Simulation summary

With HSE06, we obtain for Ga₄Ge₃O₁₄Si (#166) (in the In₄SiGe₃O₁₄ lattice) a theoretical smallest valence-to-conduction band gap at the same k-point of 1.843 eV.
Calculations on Sr2AuAs (Fm-3m) (on the lattice of Ca2AuAs) with M06 yield a theoretical smallest valence-to-conduction band gap at the same k-point of 1.702 eV.
Calculations on Al₄AsNP₂ (#115) with HSE06 yield a theoretical smallest valence-to-conduction band gap at the same k-point of 1.696 eV.
With TPSS, we obtain for BaO₆Pb₂Sr (#44) a theoretical smallest valence-to-conduction band gap at the same k-point of 0.488 eV.
Calculations on LiBTiO4 (I-4) with HSE06 yield a theoretical smallest valence-to-conduction band gap at the same k-point of 5.839 eV.
With GW (G₀W₀@HSE06), we obtain for AuCuRb₂Se₂ (#12) a theoretical smallest valence-to-conduction band gap at the same k-point of 2.788 eV.
With HSE06, we obtain for CoGeV (#216) a theoretical smallest valence-to-conduction band gap at the same k-point of 2.084 eV.
Calculations on Cs₂H₆Pt (#225) with HSE06 yield a theoretical smallest valence-to-conduction band gap at the same k-point of 4.913 eV.
With HSE06, we obtain for H₆HfK₂ (#189) ((0001) plane strained biaxially by +1.5%, remaining dimensions unchanged) a theoretical smallest valence-to-conduction band gap at the same k-point of 5.226 eV.
With HSE06+D3, we obtain for ZrW2O8 (P-3m1) a theoretical smallest valence-to-conduction band gap at the same k-point of 5.117 eV. When ZrW2O8 (P213) is measured, the band gap is 4.0 eV.
Calculations on Mg3HgSe4 (R-3m) with PBEsol (remark: doubtful: the gap is so narrow that the bands may be crossed or inverted) yield a theoretical smallest valence-to-conduction band gap at the same k-point of 0.552 eV.
With HSE06, we obtain for AlSb ((111) plane strained biaxially by +2%, remaining dimensions unchanged) a theoretical smallest valence-to-conduction band gap at the same k-point of 1.743 eV. Experimentally, unstrained AlSb (F-43m) has a smallest direct gap of 2.22 eV (300 K, optical).
Calculations on AlH₅Rb₂ (#123) (in the Cs₂AlH₅ lattice) with WC yield a theoretical smallest valence-to-conduction band gap at the same k-point of 2.511 eV.
Calculations on Au₂CuFrSe₂ (#12) with r2SCAN yield a theoretical smallest valence-to-conduction band gap at the same k-point of 1.774 eV.
Calculations on CdHg₂S₅SeZn₃ (#8) with r2SCAN yield a theoretical smallest valence-to-conduction band gap at the same k-point of 0.843 eV.
With HSE06, we obtain for BaC₂N₂Se₂ (#15) a theoretical smallest valence-to-conduction band gap at the same k-point of 4.624 eV.
With GW (G₀W₀@r2SCAN), we obtain for I₆KLaTl₂ (#146) a theoretical smallest valence-to-conduction band gap at the same k-point of 4.992 eV.
Calculations on double perovskite AlO₆Sr₂Ta (-2.4% strain applied along the [001] axis) with HSE06 yield a theoretical smallest valence-to-conduction band gap at the same k-point of 5.174 eV, a total energy per atom referenced to zero strain of 5.933 meV atom⁻¹ and a longitudinal stress in uniaxial tension (+) or compression (−) of -6.994 GPa.
With r2SCAN+SOC, we obtain for CaH₆LuNa (#174) ((0001) plane strained biaxially by -1.5%, remaining dimensions unchanged) a theoretical smallest valence-to-conduction band gap at the same k-point of 4.093 eV.
Calculations on ellisite (AsS₃Tl₃) (#160) with LDA yield a theoretical smallest valence-to-conduction band gap at the same k-point of 0.423 eV.
With r2SCAN+rVV10, we obtain for gamma-TeO2 (P212121) (-3.6% uniaxial strain along [100], other dimensions held) a theoretical smallest valence-to-conduction band gap at the same k-point of 3.590 eV. As measured, unstrained TeO2 (alpha-TeO2 (paratellurite), P41212) has a smallest direct gap of 3.79 eV (powder, diffuse reflectance spectroscopy).
With RS-DDH, we obtain for FeSSe (#31) (+2.25% [010]/[001] shear strain) a theoretical smallest valence-to-conduction band gap at the same k-point of 1.672 eV.
With MVS, we obtain for FrCsAg2Te2 (P-3m1) a theoretical smallest valence-to-conduction band gap at the same k-point of 1.634 eV.
With HSE06+D3, we obtain for AsClO (#129) a theoretical smallest valence-to-conduction band gap at the same k-point of 3.415 eV.